First-principles data

| crystal | symmetry | system | expt. | functional | result |
|---|---|---|---|---|---|
| ordered CdS₀.₁₂₅Se₀.₈₇₅ | #6 | [100]–[010] shear strain: +3% | - | DFT (LDA) | average distance from each atom to its closest neighbor 2.580 Å; minimum first-shell distance around Cd 2.511 Å; maximum first-shell Cd–neighbour separation r_max 2.620 Å |
| SnGeSc2Te5 | R3m | - | - | rev-vdW-DF2 | ΔHf -0.73 eV atom⁻¹ |
| rorisite (CaFCl) | - | - | volume 17.23 Å³/atom (diffraction) | AM05 | cell volume per atom 17.1 Å3/atom |
| I6 Pb2 Sn1 | #164 | +3% biaxial strain in (0001), no Poisson relaxation | - | rVV10 | average distance from each atom to its closest neighbor 3.297 Å; minimum first-shell distance around Sn 3.275 Å; maximum first-shell Sn–neighbour separation r_max 3.275 Å |
| B2 N1 P1 | #160 | biaxially strained by -2% in the (0001) plane | - | PET-MAD-S 1.6 (machine-learned potential) | strain-induced change in total energy 11.25 meV/atom; average in-plane normal stress (+ tensile, − compressive) -10.31 GPa |
| Ge1 O8 Si1 Sn2 | #47 | +1.6% strain applied along the [100] axis | - | vdW-DF-C09 | harmonic average of the effective mass of holes over crystal directions 1.626 m_0 |
| Ge1 Ni2 Si3 Ti2 | #6 | +3% biaxial strain in (001), no Poisson relaxation | - | DFT-PBE | density of states within about 0.2 eV of the Fermi energy 0.671 states/eV per atom; strain-induced change in total energy 21.40 meV/atom; average in-plane normal stress (+ tensile, − compressive) 7.577 GPa |
| Mg4 S1 Se1 Te2 | #6 | - | - | DFT-PBEsol | average Mg-site bond length (4 nearest neighbors) 2.653 Å |
| TaMoN2 | Imm2 | - | - | vdW-DF-cx | cell volume per atom 10.4 Å3/atom |
| ordered CaTe₀.₇₅Se₀.₂₅ | #221 | - | - | DFT-PBE | calculated band-gap energy 1.68 eV |
| Au1 Li1 | #166 | - | - | PW91 | density of states within about 0.2 eV of the Fermi energy 0.300 states/eV per atom; average band velocity magnitude at EF 9.878 10⁵ m/s |
| Ge4 Ni2 Pd1 Pt1 | #6 | biaxially strained by +2.4% in the (001) plane | - | DFT-PBEsol | unit-cell parameter a 5.674 Å; b 3.607 Å; lattice parameter c 5.816 Å; ρ_calc 9.899 g/cc; average distance from each atom to its closest neighbor 2.409 Å; minimum first-shell distance around Ge 2.383 Å |
| C1 N2 Nb1 Ta2 | #44 | +2% biaxial strain in (001), no Poisson relaxation | - | PET-OMat-S (machine-learned potential) | strain-induced change in total energy 19.45 meV/atom; average in-plane normal stress (+ tensile, − compressive) 12.44 GPa |
| Ir2 Mn3 Pt3 | #72 | - | - | DFT-PBE | cell volume per atom 14.3 Å3/atom |
| ordered MoSe₀.₅S₁.₅ | - | 2D slab, ε_biax = +1.6% in plane | - | DFT-PBE | ionisation energy 5.66 eV |
| 4H-SiC | #186 | 3 GPa | SiC (4H, P63mc) at ambient pressure: a = 3.073, c = 10.115 Å; SiC (mixed 4H and 6H, P63mc) at ambient pressure: density 3.21 g/cm³ (ceramic, sintered with 1.5 wt% C added, about 0.6 wt% O in powder) | DFT-PBEsol | unit-cell parameter a 3.065 Å; lattice parameter c 10.03 Å; ρ_calc 3.264 g/cc; average distance from each atom to its closest neighbor 1.876 Å; minimum first-shell distance around C 1.875 Å; maximum first-shell C–neighbour separation r_max 1.886 Å |
| Ag1 Ca2 Sn1 | #38 | - | - | revPBE | cell volume per atom 29.4 Å3/atom |
| Ta2MoCo9 | R-3m | -0.8% uniaxial strain along [0001] | - | EAM (force field) | cell volume per atom 12.2 Å3/atom |
| Hf2 S3 Se3 Ti1 | #8 | biaxially strained by -0.75% in the (001) plane | - | rev-vdW-DF2 | strain-induced change in total energy 1.348 meV/atom; average in-plane normal stress (+ tensile, − compressive) -1.171 GPa |
| ordered Sn₀.₂₅Si₀.₇₅O₂ | #42 | - | - | rigid-ion Morse (force field) | cell volume per atom 20.3 Å3/atom |
| Al1 Ca1 La1 O4 | #107 | - | - | DFT-PBEsol | Debye temperature ΘD from the average sound velocity 598.7 K |
| Fe6 Ge3 Lu1 Si3 | #187 | +1.6% strain applied along the [0001] axis | - | MS2 | density of states within about 0.4 eV of the Fermi energy 0.500 states/eV per atom; spin polarization around the Fermi energy -27.04 %; maximum site-projected spin moment 1.470 μ_B |
| Al1 C1 In1 O1 | #156 | biaxially strained by -2.4% in the (0001) plane | - | PET-OMAD-S (machine-learned potential) | cell volume per atom 13.3 Å3/atom |
| Cl3 Sc1 | #176 | - | - | rSCAN | calculated band-gap energy 3.59 eV |
| ordered Cd₀.₇₅Zn₀.₂₅Se | #6 | - | - | DFT (LDA) | polycrystalline shear wave velocity 1.803 km s⁻¹; Debye temperature ΘD from the average sound velocity 203.9 K |
| ordered In₀.₇₅Al₀.₂₅N | #166 | - | - | DFT-r2SCAN | C33 427.2 GPa; C44 111.3 GPa; Poisson's ratio (Voigt–Reuss–Hill average) 0.262; isotropic aggregate VP 6.802 km s⁻¹; polycrystalline shear wave velocity 3.862 km s⁻¹; Debye temperature ΘD from the average sound velocity 565.9 K |
| ScNi5 | P6/mmm | - | volume 12.34 Å³/atom (diffraction) | DFT-PBE | cell volume per atom 12.9 Å3/atom |
| Cd1 Mg3 Se6 Zn2 | #156 | [11̄00]–[0001] shear strain: +3.38% | - | HSE06@PBE | calculated band-gap energy 2.04 eV |
| In3AlB2N6 | Cm | at 5 GPa | - | SCAN | calculated band-gap energy 0.99 eV |
| Al2 Ga2 O8 Si1 | #8 | biaxially strained by +0.75% in the (001) plane | - | DFT-r2SCAN | unit-cell parameter a 12.15 Å; b 2.923 Å; lattice parameter c 9.176 Å; ρ_calc 4.413 g/cc; average distance from each atom to its closest neighbor 1.796 Å; minimum first-shell distance around Ga 1.814 Å |
| Bi2 S1 Te2 | - | 2D slab | - | DFT-PBE | electron affinity 4.55 eV |
| Ga2AlP3 | P3m1 | +1% biaxial strain in the (0001) plane | - | DFT-PBEsol | lowest optical-branch frequency at the BZ center (negative for an imaginary mode) 74.58 cm-1 |